Calculated properties

Rb₂SnBrI₃ (No. 107) / PBEsol / atomic volume: 47.6 Å³/atom
ScInGaCrO₆ (No. 146) / r2SCAN / maximum atom-resolved spin moment: 2.569 Bohr magnetons
GeHf₂C₂Sn (No. 119) / r2SCAN / electronic density of states near the Fermi level (within about 0.2 eV): 0.386 states/eV per atom
Zr₃CN₂ (No. 164) / WC / electronic density of states near the Fermi level (within about 0.4 eV): 0.295 states/eV per atom
Pd7Cd (Fm-3m) / HISS / atomic volume: 15.4 Å³/atom
Zr₄SnC₂Sb (No. 187), at 9 GPa / r2SCAN / computed bandgap: 0.00 eV
Ti2TaNbCo12 (P4/mmm), -1.6% uniaxial strain along [100] / r2SCAN / electronic density of states near the Fermi level (within about 0.4 eV): 0.997 states/eV per atom / strain energy Es: 2.291 meV atom⁻¹ / uniaxial normal stress (compression negative): -3.900 GPa
MnF2 (I4/mmm) / HSE06 / atomic volume: 11.6 Å³/atom; vs experiment: MnF2 (P42/mnm): volume = 13.11 Å³/atom (diffraction)
Sr₂ZrIrO₆ (No. 12), at 2 GPa / PBEsol / electronic density of states near the Fermi level (within about 0.2 eV): 0.497 states/eV per atom / degree of spin polarisation around EF: -23.26 % / maximum atom-resolved spin moment: 0.317 Bohr magnetons
bcc vanadium metal, ε_biax = -1% in the (111) plane / MEAM (force field) / strain energy Es: 1.755 meV atom⁻¹ / avg. in-plane stress (+ = tension): -2.033 GPa
Au2AgCu2Sn2 (C2/m) / PET-OMAD-S (machine-learned potential) / lowest ω_opt(Γ) (< 0 if imaginary): 22.56 cm^-1
Pt₃Al (No. 221), ε_biax = +1% in the (111) plane / MEAM (force field) / atomic volume: 14.6 Å³/atom
Ag₂Al (No. 65), ε = +1% along [010], all other strain components zero / rMS-RPBEl / electronic density of states near the Fermi level (within about 0.2 eV): 0.257 states/eV per atom
Ti₄IrRh₃As₄ (No. 215), with the lattice vectors of Hf₄IrRh₃As₄ / PET-OMAD-S+D3(BJ) (machine-learned potential) / polycrystalline P-wave velocity: 4.988 km/s / polycrystalline shear wave velocity: 2.580 km/s / elastic Debye temperature θD: 329.5 K
C₆H₂Cl₄ (No. 14) / LDA / conduction-band effective mass: 2.04 m₀
K₄LiCuAsP (No. 8) / PBEsol (remark: doubtful) / hole effective mass (harmonic mean over directions): 1.988 m₀
Cr₅Al₂CN₂ (No. 166) / PBEsol+DMFT (remark: not the ground state) / computed bandgap: 0.00 eV
Ni₄HfSi₃ (No. 35) / OFR2 / ΔHf: -0.39 eV atom⁻¹
Ni₈Zn (No. 139), [110] axis strained uniaxially by +2% / PBEsol / electronic density of states near the Fermi level (within about 0.2 eV): 1.566 states/eV per atom / degree of spin polarisation around EF: -69.35 % / maximum atom-resolved spin moment: 0.515 Bohr magnetons / strain energy Es: 2.174 meV atom⁻¹ / uniaxial normal stress (compression negative): 3.240 GPa
CrIr3Ru2 (Amm2), -1.5% uniaxial strain along [010], other dimensions held / PBEsol / electronic density of states near the Fermi level (within about 0.2 eV): 0.739 states/eV per atom / strain energy Es: 6.877 meV atom⁻¹ / uniaxial normal stress (compression negative): -10.98 GPa
MnFeRhGe (No. 216), -2.4% biaxial strain parallel to (111), zero out-of-plane strain / HSE06 (remark: doubtful: the cells may be in different spin or electronic states, so their differences needn't come from the stated change) / electronic density of states near the Fermi level (within about 0.2 eV): 0.226 states/eV per atom / degree of spin polarisation around EF: 48.86 % / maximum atom-resolved spin moment: 3.722 Bohr magnetons
CrNiPd6 (P4/mmm) / MACE-MPA-0 (machine-learned potential) (remark: not the ground state) / Voigt–Reuss–Hill shear modulus: 64.74 GPa / Hill Young's modulus EH: 170.5 GPa / single-crystal elastic constant C11: 261.5 GPa / single-crystal elastic constant C12: 75.99 GPa / single-crystal elastic constant C13: 129.8 GPa / single-crystal elastic constant C33: 203.3 GPa
In₆BAs₇ (No. 160) / MACE-MPA-0 (machine-learned potential) / Voigt–Reuss–Hill shear modulus: 19.09 GPa / Hill Young's modulus EH: 51.37 GPa / single-crystal elastic constant C11: 85.65 GPa / single-crystal elastic constant C12: 45.26 GPa / single-crystal elastic constant C13: 33.71 GPa / single-crystal elastic constant C33: 101.3 GPa
TiNbSb (No. 129) / r2SCAN+SOC / ΔHf: -0.36 eV atom⁻¹